Relaxed structures from a DFT study of In on W's site in WO3 (P21/c)

They can include metastable forms and reference structures, such as a clean host or a free molecule. Learned potentials proposed many of the starting structures, and made any amorphous part.

A periodic cell (InO48W15, charge +1), relaxed in HSE06 with forces of up to 0.23 eV/Å left:
64
Lattice="0 -10.3897 0 10.5708 0 0.0118 5.0934 -5.1948 7.7434" pbc="T T T"
O 9.175 -1.572 0.047
O 3.766 -6.832 0.063
O 9.389 -6.78 0.114
O 4.112 -1.607 0.054
O 10.598 -9.461 0.467
O 2.536 -10.674 1.542
O 7.691 -5.372 1.638
O 4.987 -5.016 1.55
W 6.55 -9.011 1.709
W 6.476 -4.07 1.667
W 1.212 -3.844 1.69
O 7.969 -10.463 1.798
O 5.163 -10.235 1.77
O 10.295 -4.868 1.79
O 2.393 -5.31 1.852
O 5.484 -7.552 2.002
O 10.762 -2.176 1.977
O 2.768 -2.671 2.139
W 9.042 -11.876 2.236
W 4.059 -11.771 2.249
In 11.82 -9.132 2.207
O 8.086 -7.918 2.182
W 3.821 -6.524 2.194
O 2.941 -8.028 2.291
W 9.236 -6.498 2.285
O 8.042 -2.895 2.309
O 5.501 -2.467 2.253
O 10.74 -7.407 2.408
O 6.51 -9.313 3.816
O 6.435 -4.338 3.764
O 11.735 -4.017 3.831
O 9.248 -11.484 3.928
O 3.889 -11.372 3.929
O 3.98 -6.195 3.889
O 9.019 -6.093 3.965
O 11.638 -9.763 4.106
O 4.933 -13.209 5.543
O 7.602 -12.928 5.538
W 6.52 -9.06 5.542
O 12.92 -7.724 5.505
W 6.406 -3.856 5.453
O 10.237 -7.961 5.586
O 7.64 -7.658 5.645
W 11.81 -3.846 5.564
O 10.256 -13.172 5.736
O 12.947 -12.851 5.666
W 11.692 -9.01 5.709
O 4.943 -8.03 5.656
O 7.883 -10.321 5.923
O 13.171 -5.136 5.899
O 5.324 -10.578 6.011
O 5.298 -5.433 5.982
O 10.571 -5.338 5.996
W 9.149 -11.69 6.121
W 14.445 -6.506 6.068
W 9.101 -6.373 6.116
O 7.852 -5.067 6.143
W 14.421 -11.599 6.157
O 13.197 -10.29 6.193
O 10.515 -10.56 6.295
O 6.192 -14.112 7.659
O 11.787 -14.083 7.728
O 6.445 -8.867 7.715
O 11.715 -8.702 7.739

A periodic cell (InO48W15, charge +1), relaxed in DD-RSH-CAM with forces of up to 0.19 eV/Å left:
64
Lattice="0 -10.3897 0 10.5708 0 0.0118 5.0934 -5.1948 7.7434" pbc="T T T"
O 4.12 -1.545 0.049
O 9.17 -1.52 0.037
O 3.772 -6.774 0.054
O 9.397 -6.72 0.107
O 10.652 -9.496 0.461
O 2.585 -10.607 1.577
O 5.033 -5.058 1.575
W 6.546 -9.021 1.715
O 7.725 -5.332 1.678
W 6.483 -4.072 1.665
W 1.215 -3.849 1.703
O 8.007 -10.434 1.843
O 5.201 -10.273 1.831
O 2.43 -5.268 1.896
O 10.326 -4.886 1.851
O 5.454 -7.593 1.97
O 10.732 -2.196 1.951
O 8.054 -7.887 2.131
O 2.743 -2.634 2.09
W 9.04 -11.873 2.236
W 4.057 -11.788 2.246
In 11.818 -9.105 2.198
O 2.906 -7.981 2.222
W 3.827 -6.517 2.19
O 5.466 -2.505 2.209
W 9.222 -6.5 2.285
O 7.999 -2.85 2.264
O 10.7 -7.428 2.369
O 6.512 -9.246 3.835
O 6.434 -4.288 3.767
O 9.25 -11.54 3.924
O 3.887 -11.445 3.922
O 3.987 -6.257 3.88
O 11.742 -3.95 3.85
O 9.011 -6.16 3.964
O 11.617 -9.704 4.094
O 12.96 -7.773 5.541
W 6.412 -3.853 5.455
O 4.986 -13.164 5.576
O 7.647 -12.979 5.571
W 6.525 -9.062 5.553
O 10.286 -7.92 5.62
W 11.813 -3.849 5.573
O 12.992 -12.912 5.73
W 11.694 -9.011 5.707
O 4.99 -7.982 5.705
O 7.686 -7.717 5.708
O 10.301 -13.132 5.783
O 7.83 -10.376 5.884
O 5.234 -5.379 5.948
O 13.115 -5.19 5.857
O 5.269 -10.531 5.974
O 10.517 -5.294 5.955
W 9.143 -11.69 6.117
O 13.149 -10.346 6.146
W 14.439 -6.502 6.069
W 9.097 -6.371 6.114
O 7.804 -5.125 6.096
W 14.418 -11.598 6.156
O 10.463 -10.519 6.248
O 6.218 -14.156 7.646
O 11.774 -14.157 7.746
O 6.432 -8.927 7.738
O 11.716 -8.762 7.736
